Q: What does PBEsol give for LaNiBN [P4/nmm]?
A: The volume is 12.8 Å^3/atom.
When LaNiBN (P4/nmm) is measured, the volume is 13.29 Å³/atom (diffraction).

Q: What does PBE+D3(BJ) give for an atomically thin sheet of GaS [R3̄m] (3-layer)?
A: The energy of cleavage is 0.29 J m-2.

Q: What does PBE+D3(BJ) give for Bi₂PCl₂I [Pmn2₁]?
A: The volume is 30.7 Å^3/atom.

Q: What does PBE give for the (110) surface of SnInAu [C2/m] (slab thickness = 10.7 Å)?
A: The E_surf is 0.51 J m-2.